DFT results

Task: estimate the MACE-MPA-0 (machine-learned potential) result for GaAl2B2As5 (#160).
Answer: elastic constant C44 29.07 GPa, Poisson's ratio (Hill average) 0.307, Vickers hardness (empirical estimate) 4.874 GPa, longitudinal speed of sound in a polycrystal 5.164 km/s, transverse speed of sound in a polycrystal 2.725 km/s and elastic Debye temperature 334.9 K

Task: estimate the PBEsol result for La6P2Se3S (#5).
Answer: density of states within about 0.4 eV of the Fermi level 0.465 states/eV per atom

Task: estimate the PBEsol+DMFT result for Mg3Ti4Al intermetallic (#123) (in the unit cell of Mg3Sc4Al).
Answer: largest lasting moment of a d shell in the paramagnet 1.102 μB, largest instantaneous moment of a d shell 2.082 μB and mass enhancement of the quasiparticles 1.773

Task: estimate the PBEsol result for thallium gallium aluminum nitride (Tl2GaAl2N5) (#119).
Answer: bulk modulus 156 GPa

Task: estimate the r2SCAN result for Al5N2As3 (#44).
Answer: lattice constant a 3.625 Å, lattice constant b 18.25 Å, lattice constant c 5.090 Å, density 3.823 g/cm³ and mean distance to the nearest neighbour 2.084 Å

Q: What does PBE0-1/3 give for ordered Si0.5Ge0.5 (#186)?
A: The lowest optical phonon at the zone centre (negative if imaginary) is 70.23 cm⁻¹.

Q: What does r2SCAN give for vanadium tungsten nitride (VWN) (#157)?
A: The volume is 11.3 Å³/atom.

Task: estimate the r2SCAN result for MoNi5 intermetallic (#189).
Answer: energy of formation 0.01 eV/atom

Task: estimate the PET-OMat-S (machine-learned potential) result for rock-salt ScN (Fm-3m) (-1.5% biaxial strain in the (110) plane).
Answer: volume 11.3 Å³/atom
In experiments on unstrained ScN (Fm-3m), the volume is 10.94 Å³/atom (diffraction).

Task: estimate the HSE06 result for cesium lithium magnesium oxide (CsLiMgO2) (#12).
Answer: mean distance from the O site to its first shell of neighbours 2.006 Å

Task: estimate the r2SCAN result for C15 TaV2 (Fd-3m) (-3% uniaxial strain along [110]).
Answer: density 10.54 g/cm³, mean distance to the nearest neighbour 2.614 Å, shortest distance from V to its first shell of neighbours 2.435 Å, longest distance from V to its first shell of neighbours 2.547 Å and mean transverse strain 1.307 %

Q: What does HSE06 give for BaPdAlIn intermetallic (#160) (in the unit cell of BaPdZnIn)?
A: The density of states within about 0.2 eV of the Fermi level is 0.641 states/eV per atom and the mean Fermi velocity is 4.471 10⁵ m/s.

Q: What does MS-B86bl give for LiYAuTl intermetallic (#216)?
A: The energy of formation is -0.61 eV/atom.

Task: estimate the r²SCANh result for LaSe2 (P21/c).
Answer: theoretical band gap 0.94 eV
In experiments on LaSe2 (P21/c), the band gap is 1.06 eV (film, optical transmission).

Q: What does LDA give for GeBi2Se4 (#166) (1 GPa)?
A: The volume is 25.0 Å³/atom.

Q: What does HSE06 give for indium titanium oxide (In2Ti2O7) (#12) (-2% (001) biaxial strain)?
A: The theoretical band gap is 4.90 eV.

Task: estimate the HSE06 result for silver mercury gallium fluoride (Ag2HgGaF6) (#12) (remark: doubtful: it relaxed to a cell whose proportions differ from the given one's by over 8%).
Answer: theoretical band gap 0.00 eV

Q: What does r2SCAN give for Cd2Sn2As2BiSb (#5) (0.5 GPa)?
A: The lowest optical phonon at the zone centre (negative if imaginary) is 32.74 cm⁻¹.

Q: What does rev-vdW-DF2 give for NiRhPt4Al6 intermetallic (#139)?
A: The volume is 14.2 Å³/atom.

Task: estimate the DD-r²SCANH result for titanium platinum nickel germanide (Ti2PtNiGe2) (#160).
Answer: theoretical smallest direct gap 1.574 eV

Q: What does r²SCAN+SOC give for CdGa4Sb4Se (#160)?
A: The energy of formation is -0.33 eV/atom.

Q: What does rMS-RPBEl give for ZrNbFe2 (P4/mmm) (remark: doubtful)?
A: The net moment is 0.33 μB/atom.

Task: estimate the HSE06+BSE result for francium barium strontium fluoride (Fr2BaSrF6) (#225).
Answer: refractive index at 589 nm with excitons 1.571

Task: estimate the SCAN result for ordered Sn0.5Ge0.5 (#156) (4.5 GPa).
Answer: density of states within about 0.2 eV of the Fermi level 0.133 states/eV per atom

Task: estimate the PBEsol result for Cd5HgS4Te2 (#156).
Answer: elastic constant C44 12.39 GPa, Poisson's ratio (Hill average) 0.369, longitudinal speed of sound in a polycrystal 3.537 km/s, transverse speed of sound in a polycrystal 1.612 km/s and elastic Debye temperature 178.7 K

Task: estimate the r2SCAN result for wolframite InNbO4.
Answer: shear modulus (Hill average) 68.48 GPa, Young's modulus (Hill average) 182.6 GPa, Poisson's ratio (Hill average) 0.333, longitudinal speed of sound in a polycrystal 6.641 km/s, transverse speed of sound in a polycrystal 3.323 km/s and elastic Debye temperature 483.1 K

Q: What does PBEsol give for Sr2CdPAs (#11)?
A: The energy of formation is -0.88 eV/atom.

Task: estimate the WC result for La2BiO2 (I4/mmm) (+1.6% biaxial strain in the (001) plane).
Answer: density of states within about 0.2 eV of the Fermi level 0.170 states/eV per atom

Q: What does TM give for PtSeO4 (#82)?
A: The hole mass (harmonic mean over directions) is 2.428 m_e.

Task: estimate the PET-OMat-S (machine-learned potential) result for gallium aluminum phosphide (Ga2AlP3) (#119) (+0.75% (001) biaxial strain).
Answer: volume 21.0 Å³/atom

Task: estimate the PBEsol result for calcium rhodium phosphide (CaRhP) (#194).
Answer: bulk modulus 98 GPa

Task: estimate the r2SCAN result for cadmium antimonide (CdSb2) (#98) (+1.5% (110) biaxial strain).
Answer: strain normal to the (110) plane -0.797 %